{"compound": "Pb2Sb2O7 (lead pyroantimonate)", "space_group": "Imma, orthorhombic", "method": "MACE-MPA-0 (machine-learned potential)", "lowest Γ-point phonon frequency excluding acoustic modes (imaginary reported as negative) [cm⁻¹]": -40.26}
{"compound": "Ti8CO", "space_group": "Fm-3m", "method": "MACE-MPA-0 (machine-learned potential)", "bulk modulus [GPa]": 148}
{"compound": "Si4TiW", "space_group": "P4/nmm, tetragonal", "method": "PET-OMat-S (machine-learned potential)", "remark": "without LO-TO splitting", "highest Γ-point phonon frequency [cm⁻¹]": 397}
{"compound": "HfNScSn", "space_group": "P-6m2, hexagonal", "method": "DFT (r2SCAN)", "electrical resistivity at 300 K [micro-ohm cm]": 22.9}
{"compound": "ordered K0.25Rb0.75IBr0.5Cl0.5", "space_group": "P1, triclinic", "method": "hybrid DFT (HSE06)", "bulk modulus [GPa]": 9}
{"compound": "double perovskite Ba2O6SbY", "method": "DFT (r2SCAN)", "theoretical band-gap energy [eV]": 4.76}
{"compound": "InNiPdSc", "space_group": "F-43m, cubic", "method": "hybrid DFT (HSE06)", "theoretical band-gap energy [eV]": 0.00}
{"compound": "AgCdO4P", "space_group": "I-4, tetragonal", "method": "r²SCAN0", "theoretical band-gap energy [eV]": 4.05}
{"compound": "half-Heusler titanium cobalt antimonide", "system": "-2% axial strain in the [110] direction", "method": "hybrid DFT (HSE06)", "theoretical band-gap energy [eV]": 1.31}
{"compound": "ordered Mg0.8Zn0.2O", "space_group": "I4/mmm, tetragonal", "system": "(001) biaxial strain, ε = -1.2%", "method": "rigid-ion Morse (force field)", "E_strain [meV/atom]": 2.941, "mean in-plane stress (negative in compression) [GPa]": -4.295}
{"compound": "Ag (metallic silver)", "space_group": "Fm-3m, cubic", "method": "DFT-LDA", "average volume per atom [A^3/atom]": 16.0, "observed": "volume = 17.05 Å³/atom (293 K, diffraction)"}
{"compound": "S2Se3Sn3Te", "space_group": "P1, triclinic", "method": "rVV10", "G_VRH [GPa]": 15.46, "isotropic Young's modulus in the Voigt–Reuss–Hill (VRH) scheme [GPa]": 40.24, "isotropic Poisson ratio (VRH)": 0.301}
{"compound": "Mg4STe3", "space_group": "R3m", "method": "DFT (PBEsol)", "theoretical band-gap energy [eV]": 1.74}
{"compound": "LaLu3O6", "space_group": "Pmn2_1, orthorhombic", "system": "(100) biaxial strain, ε = +1%", "method": "DFT (PBEsol)", "static dielectric constant": 27.3}
{"compound": "GePbTe4", "space_group": "I422, tetragonal", "system": "(001) biaxial strain, ε = -0.5%", "method": "r²SCAN+SOC", "density of states within about 0.2 eV of the Fermi energy [states/eV per atom]": 0.149, "E_strain [meV/atom]": 0.451, "mean in-plane stress (negative in compression) [GPa]": -0.448}
{"compound": "B3InSb4", "space_group": "P-4m2, tetragonal", "method": "DFT (PBEsol)", "density of states within about 0.2 eV of the Fermi energy [states/eV per atom]": 0.291}
{"compound": "ordered Ti4FeZn0.5Cd0.5", "space_group": "I4/mmm, tetragonal", "method": "r²SCAN+rVV10", "average volume per atom [A^3/atom]": 15.5}
{"compound": "Cu6Se6Te", "space_group": "R-3m, rhombohedral", "method": "DFT (PBEsol)", "E_form [eV atom⁻¹]": 0.07}
{"compound": "ordered W0.5Mo0.5Si1.25Ge0.75", "space_group": "I4mm, tetragonal", "method": "HISS", "average volume per atom [A^3/atom]": 13.7}
{"compound": "Cu3Pt2", "space_group": "R-3m, rhombohedral", "method": "LDA (VWN)", "density of states within about 0.2 eV of the Fermi energy [states/eV per atom]": 0.368}
{"compound": "CuHfInNi", "space_group": "F-43m, cubic", "method": "r²SCAN+rVV10", "E_form [eV atom⁻¹]": -0.36}
{"compound": "AsIn2N", "space_group": "P-4m2, tetragonal", "method": "hybrid DFT (HSE06)", "density of states within about 0.2 eV of the Fermi energy [states/eV per atom]": 0.078}
{"compound": "Au5In", "space_group": "P-6m2, hexagonal", "method": "DFT (r2SCAN)", "average volume per atom [A^3/atom]": 18.4}
{"compound": "FeMn2Ti3", "space_group": "P4/mmm, tetragonal", "system": "(001) biaxial strain, ε = +1.5%", "method": "PBEsol+SOC", "magnetic moment [Bohr magnetons per atom]": 0.20}
{"compound": "Ti2CN", "space_group": "Pnnm", "system": "on the lattice of Zr2CN", "method": "DFT (r2SCAN)", "average nearest-neighbor distance [Å]": 2.054, "⟨d_NN⟩ (Ti site, 6-fold coordination) [Å]": 2.346}
{"compound": "La2AlInO6", "space_group": "P21/c", "method": "DFT (PBEsol)", "lowest Γ-point phonon frequency excluding acoustic modes (imaginary reported as negative) [cm⁻¹]": 86.52, "direction-averaged optical dielectric constant": 4.784, "static refractive index n(0) averaged over directions": 2.187}
{"compound": "AuNa2O2Rb", "space_group": "Pnnm, orthorhombic", "method": "DFT (r2SCAN)", "remark": "without LO-TO splitting", "highest Γ-point phonon frequency [cm⁻¹]": 610}
{"compound": "Hf3InN", "space_group": "Pmmm", "method": "hybrid DFT (HSE06)", "density of states within about 0.2 eV of the Fermi energy [states/eV per atom]": 0.433}
{"compound": "MoSi2-type Au2Al", "space_group": "I4/mmm", "system": "+3% biaxial strain in the (110) plane, other dimensions held", "method": "EAM (force field)", "lowest Γ-point phonon frequency excluding acoustic modes (imaginary reported as negative) [cm⁻¹]": 79.84}
{"compound": "P2Rb4Sn", "space_group": "R-3m, rhombohedral", "method": "hybrid DFT (HSE06)", "E_form [eV atom⁻¹]": -0.09}
{"compound": "Al2As3Ga4Sb3", "space_group": "P3m1, trigonal", "method": "hybrid DFT (HSE06)", "theoretical min. direct gap [eV]": 0.537}
{"compound": "Ta3NbAu6", "space_group": "Amm2", "method": "hybrid DFT (HSE06)", "average volume per atom [A^3/atom]": 17.4}